{"compound": "CuScO2", "space_group": "P4/mmm", "method": "r2SCAN meta-GGA", "calculated E_gap [eV]": 0.00, "measured": "CuScO2 (phase not stated): optical gap = 3.3 eV"}
{"compound": "Br3 Cs2 I3 Sn1", "space_group": "Fmm2", "method": "HSEsol", "calculated E_gap [eV]": 1.32, "measured": "Br3 Cs2 I3 Sn1 (cubic, Fm-3m): band gap = 1.43 eV"}
{"compound": "B1 RbCl", "system": "+3% (001) biaxial strain", "method": "HSE06 hybrid DFT", "calculated E_gap [eV]": 6.07, "measured": "unstrained RbCl (NaCl type, Fm-3m): band gap = 8.2 eV"}
{"compound": "Al1 Fe1", "space_group": "Pm-3m", "system": "-1.2% (001) biaxial strain", "method": "DFT-LDA", "calculated E_gap [eV]": 0.00, "measured": "unstrained Al1 Fe1 (Pm-3m): band gap = 0 eV (metallic, no gap)"}
{"compound": "ScInAl2O6", "space_group": "R3", "system": "-4.5% uniaxial strain along [0001]", "method": "revTPSS", "calculated E_gap [eV]": 3.04}
{"compound": "rock-salt SnSb", "space_group": "Fm-3m", "method": "r²SCAN+D3(BJ)", "calculated E_gap [eV]": 0.00, "measured": "SnSb (phase not stated): band gap = 0 eV (a metal, no gap)"}
{"compound": "WSe2", "space_group": "P63/mmc", "system": "on the lattice of WS2", "method": "HSE06@PBE", "calculated E_gap [eV]": 1.02, "measured": "WSe2 (P63/mmc): band gap = 1.2 eV (n-type)"}
{"compound": "Be3 Hg1 S2 Se2", "space_group": "Pmm2", "method": "DFT (PBEsol)", "calculated E_gap [eV]": 1.48}
{"compound": "Hf1 N3 Ti2", "space_group": "I4/mmm", "method": "LAK", "calculated E_gap [eV]": 0.00}
{"compound": "S2 Se2 V1 Zr1", "space_group": "Pm", "method": "PBE+D3(BJ)", "calculated E_gap [eV]": 0.00}
{"compound": "Ba1 O3 Ti1", "space_group": "P4mm", "system": "using the PbTiO3 cell parameters", "method": "GW (G0W0@PBE)", "calculated E_gap [eV]": 3.60, "measured": "unstrained Ba1 O3 Ti1 (P4mm): band gap = 3.25 eV"}
{"compound": "2H beta-GaSe", "method": "HSE06 hybrid DFT", "calculated E_gap [eV]": 1.75, "measured": "band gap = 2.01 eV (295 K, photoluminescence peak)"}
{"compound": "hexagonal NiSe", "space_group": "P63/mmc", "method": "r²SCAN+rVV10", "calculated E_gap [eV]": 0.00}
{"compound": "LiSbS2", "space_group": "R-3m", "system": "+2% uniaxial strain along [11-20], other dimensions held", "method": "LAK", "calculated E_gap [eV]": 1.44}
{"compound": "Zn2SeTe", "space_group": "P3m1", "system": "+1.5% shear strain between [11-20] and [1-100]", "method": "HSE06@PBE", "calculated E_gap [eV]": 1.17, "measured": "unstrained ZnSe0.5Te0.5 (alloy, F-43m): band gap = 2.12 eV"}
{"compound": "ordered GaTe0.5S0.5", "space_group": "Fmmm", "system": "pressurized to 4.5 GPa", "method": "HSE06 hybrid DFT", "calculated E_gap [eV]": 0.00}